GGA-PBEsol predicts that TiCrCN (No. 8) (+1.2% (001) biaxial strain) has a lattice parameter along the a axis of 5.122 Å, a cell length b of 3.027 Å, a cell length c of 5.022 Å, a density ρ of 5.729 g cm⁻³, an average nearest-neighbor distance of 2.066 Å and a smallest first-neighbour distance of chromium of 2.035 Å. GGA-PBEsol gives HfTa5C6 (P-3m1) (-2.4% uniaxial strain along [0001]) a lattice parameter along the a axis of 3.179 Å, a cell length c of 15.10 Å, a density ρ of 14.51 g cm⁻³, an average nearest-neighbor distance of 2.220 Å, a smallest first-neighbour distance of carbon of 2.214 Å and a maximum distance from C to its first-shell neighbors of 2.266 Å. GGA-PBE predicts that Ti3HfSi4 (No. 6) (-0.75% (001) biaxial strain) has a lattice parameter along the a axis of 5.041 Å, a cell length b of 3.653 Å, a cell length c of 6.686 Å, a density ρ of 5.860 g cm⁻³, an average nearest-neighbor distance of 2.501 Å and a smallest first-neighbour distance of titanium of 2.562 Å. Experimentally, MnCO3 (rhodochrosite, R-3c) has a = 4.77, c = 15.67 Å (X-ray diffraction) and a density of 3.6992 g/cm³ (299 K, X-ray). GGA-PBE predicts that rhodochrosite (manganese carbonate) (FM spin arrangement) has a lattice parameter along the a axis of 4.818 Å, a cell length c of 15.87 Å, a density ρ of 3.589 g cm⁻³ and an average nearest-neighbor distance of 1.482 Å. PBE+D3(BJ) gives In4TeSeS2 (No. 156) (+3% (0001) biaxial strain) a lattice parameter along the a axis of 4.154 Å, a cell length c of 32.34 Å, a density ρ of 5.015 g cm⁻³, an average nearest-neighbor distance of 2.675 Å, a smallest first-neighbour distance of indium of 2.595 Å and a maximum distance from In to its first-shell neighbors of 2.822 Å. In the lab, CoLi2Cl4 (Cmmm) shows a = 7.139, b = 10.19, c = 3.594 Å (low temperature orthorhombic, 3.5 K, neutron powder diffraction, on the paper's own axes). GGA-PBE gives CoLi2Cl4 (No. 65) a lattice parameter along the a axis of 7.313 Å, a cell length b of 10.26 Å, a cell length c of 3.632 Å, a density ρ of 2.617 g cm⁻³, an average nearest-neighbor distance of 2.482 Å and a smallest first-neighbour distance of cobalt of 2.444 Å. PBE+U predicts that NiMnB3O7 (No. 67) has a lattice parameter along the a axis of 7.915 Å, a cell length b of 11.74 Å and a cell length c of 4.466 Å. GGA-PBE gives Co3VCaB (No. 191) a lattice parameter along the a axis of 5.174 Å and a cell length c of 6.566 Å. GGA-PBE gives Sn2CdMgO6 (No. 146) a lattice parameter along the a axis of 5.455 Å, a cell length c of 14.65 Å, a density ρ of 6.205 g cm⁻³, an average nearest-neighbor distance of 2.094 Å, a smallest first-neighbour distance of cadmium of 2.232 Å and a maximum distance from Cd to its first-shell neighbors of 2.516 Å. Measurements on SnAu (P63/mmc) find a = 4.322, c = 5.523 Å (NiAs-type hexagonal, literature experimental structure) and a density of 11.74 g/cm³ (δ, NiAs type). GGA-PBEsol predicts that δ-SnAu has a lattice parameter along the a axis of 4.336 Å, a cell length c of 5.534 Å, a density ρ of 11.63 g cm⁻³, an average nearest-neighbor distance of 2.814 Å, a smallest first-neighbour distance of tin of 2.860 Å and a maximum distance from Sn to its first-shell neighbors of 2.860 Å. In experiments on unstrained ZnIn2Te4 (defect chalcopyrite, I-4), a = 6.122, c = 12.24 Å (298 K) and the density is 5.83 g/cm³. GGA-PBE gives zinc indium telluride (No. 82) (-1.6% (001) biaxial strain) a lattice parameter along the a axis of 6.149 Å, a cell length c of 12.80 Å, a density ρ of 5.525 g cm⁻³, an average nearest-neighbor distance of 2.733 Å, a smallest first-neighbour distance of tellurium of 2.688 Å and a maximum distance from Te to its first-shell neighbors of 2.850 Å. PBE+D3(BJ) predicts that Al2SeS (P-6m2) (-3.6% biaxial strain in the (0001) plane) has a lattice parameter along the a axis of 3.506 Å, a cell length c of 16.26 Å, a density ρ of 3.165 g cm⁻³, an average nearest-neighbor distance of 2.346 Å, a smallest first-neighbour distance of sulfur of 2.299 Å and a maximum distance from S to its first-shell neighbors of 2.299 Å. GGA-PBEsol predicts that Ga2NP (No. 156) (-1% (0001) biaxial strain) has a lattice parameter along the a axis of 3.468 Å, a cell length c of 5.868 Å, a density ρ of 5.012 g cm⁻³, an average nearest-neighbor distance of 2.056 Å, a smallest first-neighbour distance of nitrogen of 1.953 Å and a maximum distance from N to its first-shell neighbors of 2.076 Å. PBE+U gives Al2Cr2Cs2O7 (No. 44) a lattice parameter along the a axis of 5.728 Å, a cell length b of 8.893 Å and a cell length c of 9.927 Å. GGA-PBE predicts that Ag2LiNa2F5 (No. 44) has a lattice parameter along the a axis of 3.231 Å, a cell length b of 4.825 Å, a cell length c of 17.28 Å, a density ρ of 4.484 g cm⁻³, an average nearest-neighbor distance of 2.284 Å and a smallest first-neighbour distance of fluorine of 2.038 Å. Experimentally, SnRhLa (P-62m) has a = 7.479, c = 4.217 Å (ZrNiAl type, X-ray powder diffraction). GGA-PBEsol predicts that SnRhLa (No. 189) has a lattice parameter along the a axis of 7.411 Å, a cell length c of 4.211 Å, a density ρ of 8.967 g cm⁻³ and an average nearest-neighbor distance of 2.892 Å.